First-principles data

LaAgOSe [P4/nmm]; r²SCAN; stiffness matrix element C13 50.47 GPa; stiffness matrix element C33 87.96 GPa; stiffness matrix element C44 32.67 GPa; VRH Poisson's ratio 0.288; polycrystalline longitudinal sound velocity 4.167 km/s; transverse elastic wave velocity in the polycrystal 2.272 km/s
VCsCl6 [No. 216]; HSE; a 10.43 Å; mass density 2.322 g/cm3; avg. NN distance rNN 2.431 Å
Ga4Zn2ZrHf [No. 139]; r²SCAN; a 5.730 Å; lattice parameter c 7.953 Å; mass density 8.641 g/cm3; avg. NN distance rNN 2.838 Å; shortest center-to-vertex distance in the Hf coordination polyhedron 2.838 Å; longest Hf bond length in the first coordination shell 2.865 Å
SnTi3 [No. 221], (110) plane strained biaxially by -2.4%; MS-B86bl (remark: doubtful); average Fermi velocity 1.899 10⁵ m/s
MgGeSe2 [No. 123]; r²SCAN; average volume per atom 21 Å3/atom
In2Eu [No. 74]; GGA-PBEsol; average volume per atom 27 Å3/atom; vs experimental value: In2Eu (P63/mmc): volume 28.11 Å³/atom (diffraction)
selenium [No. 15]; rev-vdW-DF2; mean Se-site bond distance (CN = 2) 2.397 Å
VMnIrRh [Pmmm], +1.5% biaxial strain in the (001) plane; GGA-PBEsol (remark: doubtful); longest Mn bond length in the first coordination shell 2.671 Å; out-of-plane strain normal to (001) -1.451 %
CdV2S6 [C2/m]; HSE06+D3(BJ); computed bandgap energy 0.0 eV
V2Se3 [No. 167]; r²SCAN (remark: not the ground state; doubtful); mass density 6.084 g/cm3; avg. NN distance rNN 2.476 Å; a 6.180 Å; lattice parameter c 16.77 Å; mean Se-site bond distance (CN = 4) 2.504 Å
C16H10HgN4S4 [C2], at 1 GPa; TM; computed bandgap energy 2.6 eV
TiZrSe2Te2 [No. 156]; PBEsol+DMFT; computed bandgap energy 0.0 eV